Calculated properties

## ScSbSeTe2 [C2/m]
HSE06+D3(BJ) results
theoretical smallest direct gap: 1.156 eV
hole mass (harmonic mean over directions): 0.263 m_e

## GaAlNAs [P-4m2]
PBEsol results
density of states within about 0.2 eV of the Fermi level: 0.161 states/eV per atom
shear modulus (Hill average): 50.14 GPa
Young's modulus (Hill average): 130.5 GPa
elastic constant C11: 165.6 GPa
elastic constant C12: 79.51 GPa
elastic constant C13: 86.57 GPa

## PtNi3O6 [R3], (0001) in-plane biaxial strain of +3%, no out-of-plane cell relaxation
LDA+U results
largest spin moment on one atom: 1.654 μB

## FeIn3 [P42/mnm]
PBEsol results
volume: 20.4 Å³ per atom

## LiRbK2OI2 [I4mm]
LDA results
theoretical smallest direct gap: 1.695 eV

## WRuCoNi [Pmmm]
r2SCAN+rVV10 results
theoretical band gap: 0.00 eV

## Al7P2As3Sb2 [R3m]
PBEsol results
elastic constant C13: 36.67 GPa
elastic constant C33: 136.0 GPa
elastic constant C44: 31.98 GPa
Poisson's ratio (Hill average): 0.271
Vickers hardness (empirical estimate): 5.582 GPa
longitudinal speed of sound in a polycrystal: 5.734 km/s

## stannite-type copper zinc tin selenide
r2SCAN results
volume: 23.1 Å³ per atom
lab value: volume 22.93 Å³/atom (diffraction)

## Pd5SnSe2 [I4/mmm], -3% biaxial strain in the (001) plane
HSE06+D3(BJ) results
theoretical band gap: 0.00 eV

## Ba2LuAsO6 [Fm-3m]
PET-OMat-S (machine-learned potential) results
longitudinal speed of sound in a polycrystal: 5.919 km/s
transverse speed of sound in a polycrystal: 3.482 km/s
elastic Debye temperature: 478.8 K

## Cr6PdPtN2 [Fm-3m]
HSE06 results
formation energy: 0.44 eV per atom

## Ti2Cd [I4/mmm]
LDA+SOC results
density of states within about 0.2 eV of the Fermi level: 0.671 states/eV per atom
mean Fermi velocity: 2.819 10⁵ m/s

## Ba2TlTaO6 [Fm-3m], under uniaxial strain of -1.6% in the [001] direction
TASK results
theoretical band gap: 3.27 eV

## CaReF6 [R-3], +1% (11-20) biaxial strain
PET-OMat-S (machine-learned potential) results
volume: 19.1 Å³ per atom

## Rb2AgAsF6 [Fm-3m], lattice parameters set to Rb2NaAsF6 values
PBEsol results
remark: without LO-TO splitting
highest zone-center phonon: 496 cm⁻¹

## Ti2PdN [P63/mmc]
PBEsol results
theoretical band gap: 0.00 eV

## InGa2BP4 [R3m], +1% (0001) biaxial strain
r2SCAN results
volume: 19.7 Å³ per atom

## Nb5Fe [P4/mmm], -0.8% (001) biaxial strain
MEAM (force field) results
volume: 16.7 Å³ per atom

## ordered Ba0.5Ca0.5PdO3 [Amm2]
LDA results
formation energy: -1.81 eV per atom

## Cd2Hg5Te7 [R3m]
PBEsol results
volume: 34.4 Å³ per atom

## Na2LaO6I [R-3], +1% (11-20) biaxial strain
PBEsol results
energy relative to the unstrained cell: 1.429 meV/atom
mean in-plane stress, positive in tension: 1.625 GPa

## CaCd2Zn2Te5 [R3m], +1.5% uniaxial strain along [0001]
r2SCAN+rVV10 results
volume: 33.6 Å³ per atom

## TiCo2Ga [I4/mmm]
LDA results
magnetic moment: 0.21 μB per atom
lab value: TiCo2Ga (L2_1, Fm-3m): saturation moment per atom 0.205 μB

## YSc2InN4 [I4/mmm], -1% uniaxial strain along [110]
PBEsol results
energy relative to the unstrained cell: 1.226 meV/atom
uniaxial stress, positive in tension: -3.138 GPa

## SrGaAs [P3m1]
BEEF-vdW results
bulk modulus: 36 GPa

## Hf2S [P63/mmc], +2.4% biaxial strain in the (10-10) plane, other dimensions held
HSE12s+SOC results
theoretical band gap: 0.00 eV

## In2SrF4 [I4/mmm]
vdW-DF2 results
volume: 21.5 Å³ per atom

## KAgH2F4 [I422]
mBEEF results
formation energy: -1.91 eV per atom

## LaAu2Pt3 [Cmmm]
r2SCAN results
density: 15.77 g/cm³
mean distance to the nearest neighbour: 2.784 Å
lattice constant a: 5.493 Å
lattice constant b: 9.471 Å
lattice constant c: 4.526 Å
mean distance from the Au site to its 8 nearest neighbours: 2.767 Å

## ordered Sc2S0.5Se0.5Te2 [Pm]
HSE06+D3(BJ) results
theoretical band gap: 1.25 eV

## ScPd2Ga [P4/mmm]
PBEsol results
elastic Debye temperature: 272.7 K

## Ta2CuPdAl2 [C2/m]
SevenNet-0 (machine-learned potential) results
remark: without LO-TO splitting
highest zone-center phonon: 442 cm⁻¹